First-principles data

r2SCAN+D4 run on BiAl5Si2Te4 (C2/m, monoclinic) finished: magnetic moment per atom = 0.00 Bohr magnetons per atom
r²SCAN run on MnSi2 (Cmce, orthorhombic) finished: compression modulus = 146 GPa
r²SCAN run on TlAgMgCdSe4 (P222_1, orthorhombic) finished: density = 5.60 g/cc, signed distance to the hull of all other phases (positive above) = 11 meV per atom, E_coh = 2.90 eV per atom
r²SCAN run on Tl3Cu6Mg16Al7Se32 (P-42m, tetragonal) finished: density = 4.20 g/cc, signed distance to the hull of all other phases (positive above) = 82 meV per atom, E_coh = 3.57 eV per atom
r²SCAN run on ReAlGe (P4/nmm, tetragonal) finished: density = 11.04 g/cc, signed distance to the hull of all other phases (positive above) = 32 meV per atom, E_coh = 5.23 eV per atom
HSE run on NiTi4O10 (I4_1/a, tetragonal) finished: theoretical band gap = 2.36 eV
RPBE run on (10-12) MgAu2Ga surface (P6_3/mmc, hexagonal) finished: Cl adsorption energy (RPBE) = -1.25 eV
the study of a defect (r2SCAN+rVV10, against HSE06's band edges, with one trapped carrier's self-interaction removed) run on Cs2Sb2TeS3 (P-1, triclinic), Sn incorporated on the Sb sublattice finished: formation energy of the dopant with the Fermi level at midgap = 0.60 eV
r²SCAN run on Si3O3N2 (Cmc21) finished: shear modulus G = 81 GPa, Young's modulus = 205 GPa
r²SCAN run on TbIr2P (P2_1/c, monoclinic), without spin polarization finished: E_form = -1.01 eV per atom
r2SCAN+rVV10 run on CsSnTe2 (C2/m, monoclinic) finished: signed distance to the hull of all other phases (positive above) = 30 meV per atom
HSE run on BiP9 (P2_1, monoclinic) finished: magnetic moment per atom = 0.00 Bohr magnetons per atom
r²SCAN run on Gd15CuO24 (R-3, rhombohedral) finished: magnetic moment per atom = 0.00 Bohr magnetons per atom
r²SCAN run on Y2Be2SiO7 (P-421m) finished: compression modulus = 173 GPa
GGA-PBEsol run on Zr4N5H (Cm, monoclinic) finished: compression modulus = 199 GPa
LDA run on Pd17Se15 (Pm-3m) finished: V/N = 18.1 Å^3/atom; vs lab value: volume = 18.64 Å³/atom (diffraction)